Crystal  Symmetry  Case  Method  Remark  Result  measured
OH-terminated amorphous SiO2 (4.1 OH nm⁻²)  -  band of the torsion of OH bonded to Si (one mode per cell) at the reacting site after the step O-H* + O-Hf(C5H5)(NMe2)2* → (O)2Hf(C5H5)(NMe2)* + HNMe2 (earlier: HfCp(NMe2)3 binds at O-H and loses NMe2 as HNMe2), 1.5 nm² cell  DFT (PBEsol)  not checked against measurements; one small patch, and a learned potential made the glass; the product may have lower forms; rough, from few k-points  absolute IR intensity A per cell (E ∥ surface, both directions summed) 31 km/mol  -
the gas-phase dissociation Si(SiH3)F2⁺ → SiF2⁺ + SiH3  -  -  ωB97M-V//ωB97X-D3(BJ)  not checked against measurements  E_diss at 0 K 4.51 eV  -
amorphous form of InGaZnO4  -  O atom (neighbours Ga at 1.82 Å (which has 5 O), Zn at 1.94 Å (4 O), In at 2.09 Å (5 O); 2.69 Å from the defect) at an O vacancy holding one H (charge -1; as H on metal; the missing O was bonded to 2 In and 2 Zn; nearest metals Zn at 1.6 Å, Zn at 2.2 Å, In at 2.3 Å, In at 2.6 Å and Zn at 3.1 Å)  LAK ΔSCF on r2SCAN geometries  not checked against measurements; a learned potential made the glass; it may ionize in a larger cell; metals trap two of the electrons, and in HSE06 such forms are almost never as stable as charge +1; includes a lasting rearrangement of the glass; without the cell's charged background, about 0.2 eV higher per unit of positive charge  O 1s XPS binding energy shift vs. the mean over O atoms in the defect-free film -0.53 eV  -
silicon carbodiimide nitride  Aea2  hydrogen atom occupying a nitrogen lattice site, on the 8b site with 1 C neighbours at a mean 1.21 Å  DD-RSH-CAM  the carriers may be the host's own; a charge may not be stable  ε(0/-2) − E_v 5.81 eV; E_c − ε(0/-2) 1.66 eV  -
amorphous form of Ga2O3  -  O atom (bonded to 3 Ga; 3.29 Å from the defect) at interstitial H (charge -1; as H on metal; nearest metals Ga at 1.5 Å, Ga at 3.0 Å, Ga at 3.1 Å, Ga at 3.1 Å and Ga at 3.2 Å)  DFT (r2SCAN)  not checked against measurements; a learned potential made the glass; usually not the lowest form at this charge; without the cell's charged background, about 0.2 eV higher per unit of positive charge; with the core hole its sign may differ  ΔE_B(O 1s, initial state) with respect to the pristine-film O average 0.19 eV; initial-state ΔBE(O 1s) vs. the same atom without the defect -0.20 eV  -
gas-phase EI fragmentation pathway TaCl5 + e⁻ → TaCl4 + Cl⁺ + 2e⁻  -  -  ωB97M-V//ωB97X-D3(BJ)  not checked against measurements  thermochemical reaction threshold ΔE(0 K) 16.50 eV  -
diamond cubic silicon  Fd-3m  vanadium interstitial, charge 0, spin 5/2, about Td symmetry, nucleus: Si with 4 Si at 2.35 to 2.36 Å, 4.51 Å from the atom with the most spin, mean of 12 alike  hybrid DFT (HSE06)  the ground state is unsure; the isotropic part lacks core polarization  isotropic hyperfine constant a(²⁹Si) -4.16 MHz; anisotropic HF interaction constant b for ²⁹Si (defined by A∥ = a + 2b) -0.07 MHz  -
fragmentation of gaseous GeH3(SH) into GeH3 and SH⁻ upon electron capture  -  -  ωB97M-V//ωB97X-D3(BJ)  not checked against measurements  thermochemical reaction threshold ΔE(0 K) 1.01 eV  -
molybdenum disilicide  I4/mmm  tin atom occupying a silicon lattice site  r2SCAN + defect scattering theory  not checked against measurements; only the initial slope, as a whole at.% may add far less; may not be converged with the cell's size  direction-averaged residual resistivity per atomic percent in the dilute limit 1.69 μΩ cm per at.%; a-axis residual resistivity per atomic percent in the dilute limit 1.24 μΩ cm per at.%; residual resistivity increase per at.% of defects along [001], dilute limit 2.59 μΩ cm per at.%  -
Si2Cl6 adsorbed on the Si-terminated NbSi2(10-12) surface  -  -  rev-vdW-DF2  this method missed its lab check on binding energies  harmonic Gibbs free energy of adsorption at 10 Pa and 200 °C 0.79 eV; harmonic Gibbs free energy of adsorption at 10 Pa and 300 °C 1.05 eV; harmonic Gibbs free energy of adsorption at 10 Pa and 400 °C 1.31 eV  -
cleavage of the SiF2(SH)–F bond in gas-phase SiF3(SH)  -  -  ωB97M-V//ωB97X-D3(BJ)  not checked against measurements  BDE at 0 K 6.87 eV  -
iridium monosilicide(011) surface  Pnma  outer planes as cut: Ir2/Ir2/Si2/Si2 at depths of 0.0/0.3/1.1/2.1 Å, axes: 5.6 × 3.3 × 6.3 Å  rev-vdW-DF2  not checked against measurements  vacuum work function 5.33 eV  IrSi (Pnma): work function = 5.08 eV (photoemission in UHV)
bare molybdenum(110)  -  HfCl4 adsorbed on a full inhibitor layer of 3-hexyne (bound by hexyne → C6H9* + ½ H2; 3.3 per nm²), 1.54 nm² cell, gas at 10 Pa  transition-state theory on r2SCAN+rVV10  not checked against measurements; with estimated vibrations  log10 of the equilibrium fractional coverage by the intact molecule at 250 °C, ignoring reactions -8.4  -
pre-reaction complex in the gas-phase reaction of WCl5 with SiF(OH)(OSiH3)2 to give W(OSiF(OSiH3)2)Cl4 and HCl  -  doublet; second reactant: a molecular model of a silanol beside a fluoride; surface modeled: silica  PBE0-D3(BJ)//ωB97X-D3(BJ)  not checked against measurements; strong spin-orbit coupling is left out  relative enthalpy ΔH at 298 K (isolated reactants taken as zero) -75.8 kJ/mol  -
gallium(III) phosphide  F-43m  in tension along [100], other stresses relaxed  DFT (r2SCAN)  this method missed its lab check  theoretical tensile strength, taken at the first true-stress peak 28.3 GPa; σ_ideal/E 0.269  -
aluminum arsenide  F-43m  antiphase domain boundary on (110), after sliding sideways from the ideal structure, under 3% tensile strain along the plane's normal, counting the work against that constant stress  HSE06 on r2SCAN geometries  not checked against measurements  fault energy per unit area 886 mJ/m²  -
5-layer stack of WS2 in AbA BaB AcA CaC AcA stacking  -  sites lettered from the bottom, anions in capitals  r2SCAN+rVV10  not checked against measurements  CBM energy at 0.53 of the distance from Γ to K, referenced to the top-surface vacuum level -4.110 eV; fraction of the CBM probability density in layer 1 from the bottom 16 %; fraction of the CBM probability density in layer 2 from the bottom 33 %; fraction of the CBM probability density in layer 3 from the bottom 26 %; fraction of the CBM probability density in layer 4 from the bottom 19 %; fraction of the CBM probability density in layer 5 from the bottom 6 %  -
bare ruthenium(0001)  -  reaction Ta(NMe2)5 → Ta(NMe2)4* + NMe2* (Ta(NMe2)5 = pentakis(dimethylamido)tantalum) at a full inhibitor layer of bis(dimethylamino)dimethylsilane (bound by SiMe2(NMe2)2 → SiC6H17N2* + ½ H2; 1.9 per nm²), 1.57 nm² cell, gas at 10 Pa  transition-state theory on r2SCAN+rVV10  not checked against measurements; a product has no bond to the surface, and might desorb; an unconfirmed saddle; the inhibitors move aside, over an unknown barrier; the product can fall back, so it assumes a further step that takes 1 s; with estimated vibrations  log10(net TOF / s⁻¹) at 150 °C, without competing reactions -27.9; log10(net TOF / s⁻¹) at 250 °C, without competing reactions -26.0; log10(net TOF / s⁻¹) at 350 °C, without competing reactions -24.9  -
gaseous Rh(Me-amd)  -  name: (N,N'-dimethylacetamidinato)rhodium  ωB97X-D3(BJ)  a ground state's spin is unsure  Rh partial atomic charge (Hirshfeld) 0.15 e; Hirshfeld charge on the N,N'-dimethylacetamidinato ligand -0.15 e  -
hydroxylated monoclinic ZrO2 (-111) surface with a bridging OH density of 4.5 nm⁻²  -  reaction C6H6N* + H2O → aniline + OH* at a full inhibitor layer of aniline (bound by aniline + OH* → C6H6N* + H2O; 2.3 per nm²), 1.33 nm² cell, gas at 10 Pa  transition-state theory on rev-vdW-DF2//r2SCAN+rVV10  r2SCAN+rVV10 missed its lab check on layers' densities and losses  Arrhenius activation energy of the reaction from the adsorbed state at 250 °C 0.32 eV; log10 k_fwd (k_fwd in s⁻¹, adsorbed reactant) at 250 °C 9.8; log10 of the rate constant of the reverse reaction in s⁻¹ at 250 °C 8.8; k_B T² d ln k_des/dT for the gaseous product at 250 °C 0.95 eV; log10 of the desorption rate constant of the gaseous product in s⁻¹ at 250 °C 9.3; log10 of the reaction probability per surface collision at 250 °C -0.2  -
electron-impact fragmentation of SiHClI2 gas into the cation SiHI2⁺ and the atomic anion Cl⁻  -  -  ωB97M-V//ωB97X-D3(BJ)  not checked against measurements  thermochemical reaction threshold ΔE(0 K) 8.28 eV  -
Si3Ge (P-4m2) at a substitutional Bi doping level of 1.5×10²¹/cm³ (12.5% of Ge positions)  -  ordered alloy, periodic array of neutral dopants, at the undoped r2SCAN lattice, no spin-orbit coupling  LAK on r2SCAN geometries  the same calculation in HSE06 missed its lab check; the Fermi level is uncertain; the sampled k-points may miss some valleys  Fermi energy E_F above the valence-band maximum (VBM) 1.263 eV  -
a-InGaO (In:Ga = 1:1)  -  Ga atom (bonded to 5 O; 2.49 Å from the defect) at interstitial H (charge +1; as a hydroxyl; nearest metals Ga at 2.3 Å, Ga at 2.3 Å, Ga at 2.5 Å, Ga at 2.9 Å and In at 3.2 Å)  LAK on r2SCAN geometries  such values missed their lab check; a learned potential made the glass  nuclear quadrupole coupling constant C_Q of ⁷¹Ga 19.4 MHz  -
N(CH3)2* adlayer on β-Mo2N(001) (Mo/N termination)  -  1.08 nm² cell  rev-vdW-DF2  at best metastable in rev-vdW-DF2; a forced packing, past saturation  electron work function at a surface coverage of 7.4 nm⁻² 3.19 eV; Bader net charge per adsorbed species (mean) at 7.4/nm² -0.43 e  -